{"formula": "Sn2Ge2P2IBr", "case": "isolated sheet, -0.75% biaxial strain in its plane", "xc": "DFT (PBE)", "me* [m₀]": 0.21}
{"formula": "HfZrO4 (HZO)", "sg": "Pc, monoclinic", "xc": "DFT (PBE)", "me* [m₀]": 2.00}
{"formula": "rhombohedral lanthanum aluminate", "sg": "R-3c, rhombohedral", "case": "+1.5% uniaxial strain along [11-20]", "xc": "DFT (PBE)", "me* [m₀]": 0.69}
{"formula": "Cd2MgSe3", "sg": "P3m1, trigonal", "case": "+4.5% uniaxial strain along [1-100], other dimensions held", "xc": "DFT (PBE)", "me* [m₀]": 0.10}
{"formula": "BaSrTi2O6 (BST50)", "sg": "Fm-3m, cubic", "case": "-2.4% biaxial strain in the (001) plane", "xc": "DFT (PBEsol)", "me* [m₀]": 0.54}
{"formula": "PtZrTiS6", "case": "isolated sheet", "xc": "DFT (r2SCAN)", "me* [m₀]": 1.15}
{"formula": "HfTiO4", "sg": "Pmc21", "xc": "PBE+U", "me* [m₀]": 1.66}
{"formula": "Cs4CdPb3Br12", "sg": "Im-3m, cubic", "case": "-1.2% biaxial strain in the (001) plane", "xc": "DFT (r2SCAN)", "me* [m₀]": 0.30}
{"formula": "Y2Al5N7", "sg": "R-3m", "xc": "DFT (PBEsol)", "me* [m₀]": 0.39}
{"formula": "Cd4Se2STe", "sg": "Pmm2, orthorhombic", "case": "+3% uniaxial strain along [100]", "xc": "DFT (PBE)", "me* [m₀]": 0.06}
{"formula": "CaCH2O3Cl", "sg": "C2/m", "case": "+2% biaxial strain in the (001) plane", "xc": "DFT (PBEsol)", "remark": "doubtful", "me* [m₀]": 2.75}
{"formula": "CdZnTe2", "sg": "R3m, rhombohedral", "case": "-1% uniaxial strain along [11-20]", "xc": "DFT (PBE)", "me* [m₀]": 0.06}
{"formula": "ZrSiN2O", "sg": "Cc", "xc": "DFT (PBE)", "me* [m₀]": 2.28}
{"formula": "Au2PbS3", "sg": "Cc", "xc": "optB86b-vdW", "me* [m₀]": 0.35}
{"formula": "In5P4As", "sg": "Cm, monoclinic", "xc": "SCAN", "me* [m₀]": 0.05}
{"formula": "B5AlP4As2", "sg": "Cm", "xc": "DFT (PBEsol)", "me* [m₀]": 0.31}
{"formula": "HfTiZr2O8", "sg": "P-42m, tetragonal", "case": "-1.5% uniaxial strain along [001]", "xc": "DFT (PBE)", "remark": "doubtful", "me* [m₀]": 2.04}
{"formula": "Sr2HfZrO6", "sg": "Pmma", "xc": "DFT (PBE)", "me* [m₀]": 0.62}
{"formula": "Pb4SnSe4Te", "sg": "R3m, rhombohedral", "xc": "vdW-DF-C09", "remark": "doubtful", "me* [m₀]": 0.12}
{"formula": "yavapaiite-type BaGeP2O8", "sg": "C2/m", "xc": "DFT (PBE)", "me* [m₀]": 0.65}
{"formula": "PbFe2ZrO6", "sg": "R3, rhombohedral", "case": "+1% uniaxial strain along [0001]", "xc": "DFT (PBE)", "remark": "doubtful: the k-points may have missed a band edge, or a crossing of bands", "me* [m₀]": 7.89}
{"formula": "Sr2TiPbO6", "sg": "P4/mmm, tetragonal", "xc": "MS2", "me* [m₀]": 0.31}
{"formula": "GaScO3", "sg": "R32, rhombohedral", "xc": "RPBE", "me* [m₀]": 0.48}
{"formula": "TiPt2S2Se4", "case": "sheet, -2% uniaxial strain along a shortest lattice vector", "xc": "DFT (PBEsol)", "me* [m₀]": 0.77}
{"formula": "PbSrTi2O6", "sg": "Fm-3m", "xc": "DFT (PBE)", "me* [m₀]": 0.61}
{"formula": "V2MoO8", "case": "isolated sheet, +1% uniaxial strain along a shortest lattice vector, other dimensions held", "xc": "DFT (PBEsol)", "me* [m₀]": 0.88}
{"formula": "BaSrZr2O6", "sg": "Cm, monoclinic", "case": "on the lattice of BaSrTi2O6", "xc": "DFT (PBEsol)", "me* [m₀]": 0.53}
{"formula": "CdZnSn2O6", "sg": "R3, rhombohedral", "xc": "DFT (PBE)", "me* [m₀]": 0.14}
{"formula": "Sn3GeSi2N8", "sg": "Pm, monoclinic", "xc": "DFT (PBEsol)", "me* [m₀]": 0.24}
{"formula": "Zn3InGaO6", "sg": "R3m", "lab value": "Zn3InGaO6 (R-3m): electron mass = 0.2 m_e (Seebeck coefficient against carrier density)", "xc": "r²SCAN+D3(BJ)", "me* [m₀]": 0.22}
{"formula": "Hf2ZrO6", "sg": "I4/mmm, tetragonal", "xc": "DFT (r2SCAN)", "me* [m₀]": 1.05}
{"formula": "HfZr3O8", "sg": "P-4m2, tetragonal", "xc": "DFT (PBE)", "me* [m₀]": 0.90}